Compound & Space group & Case & Functional & Remark & Calculated E$_g$ [eV] & observed \\
\hline
hexagonal Ti$_3$W$_2$C$_5$ & P-6m2 & - & HSE06 hybrid DFT & - & 0.00 & - \\
Pb3Zr2SnO9 & P3m1 & on the lattice of Pb3Zr2TiO9 & DFT-LDA & - & 2.96 & - \\
monoclinic LiYCaS$_3$ & C2/m & - & HSE06 hybrid DFT & - & 2.45 & - \\
tetragonal ordered Hf$_{0.5}$Zr$_{0.25}$Ti$_{0.25}$N & P4mm & - & HSE06 hybrid DFT & - & 0.00 & - \\
VAuAl & P63/mmc & - & DFT (PBEsol) & not the ground state & 0.00 & - \\
zinc-blende AlAs & - & biaxial ε$_∥$ = -0.5%, (111) plane & HSE06 hybrid DFT & - & 2.09 & unstrained AlAs (F-43m): band gap 2.16 eV (approximate) \\
Li2MgZnH6 & R3 & - & HSE06 hybrid DFT & - & 3.52 & - \\
rhombohedral PtCdH$_6$ & R-3 & - & DFT (PBEsol) & - & 0.80 & - \\
wolframite-type MoMgO$_4$ & P2/c & external pressure of 6 GPa & HSE06 hybrid DFT & - & 4.11 & MoMgO4 (C2/m) at ambient pressure: band gap 4.97 eV (single crystal, optical absorption edge) \\
cubic Pt$_7$Te & Fm-3m & - & HSE06 hybrid DFT & - & 0.00 & - \\
trigonal SnTi$_2$HfC$_4$ & P3m1 & - & HSE06 hybrid DFT & - & 1.51 & - \\
orthorhombic ordered InAs$_{0.8}$Sb$_{0.2}$ & Imm2 & - & PBEsol+D3(BJ) & - & 0.00 & - \\
rhombohedral H$_6$O$_2$ICl & R3m & - & HSE06+D3 & - & 5.65 & - \\
monoclinic ordered InTa$_{0.5}$Nb$_{0.5}$O$_4$ & P2 & biaxial ε$_∥$ = -0.75%, (010) plane & HSE06 hybrid DFT & - & 5.03 & - \\
orthorhombic Cu$_2$AgPS$_4$ & Pmn2$_1$ & biaxial ε$_∥$ = +0.8%, (001) plane & PBEsol+D3 & - & 1.39 & - \\
orthorhombic ordered Ba$_{0.5}$Sr$_{0.5}$MgSi$_{0.5}$Ge$_{0.5}$ & Imm2 & - & optB88-vdW & - & 0.00 & - \\
ZnSiAsP & I212121 & - & HSE06 hybrid DFT & - & 1.81 & - \\
orthorhombic In$_2$SnPd & Cmmm & - & DFT (PBEsol) & - & 0.00 & - \\
monoclinic MoW$_2$Ta & C2/m & - & WC & - & 0.00 & - \\
hexagonal InLaO$_3$ & P6$_3$/mmc & external pressure of 16 GPa & PBEsol0 & - & 4.60 & - \\
monoclinic TaOCl$_2$Br & C2/m & - & r2SCAN meta-GGA & - & 3.09 & - \\
SrO2 & Cmcm & +2% biaxial strain in the (001) plane & AM05 & - & 2.52 & - \\
Sn3S3Se2Te & R3 & - & SCAN+rVV10 & - & 0.67 & - \\
SrCoSi & P4/nmm & - & HSE12s & - & 0.00 & - \\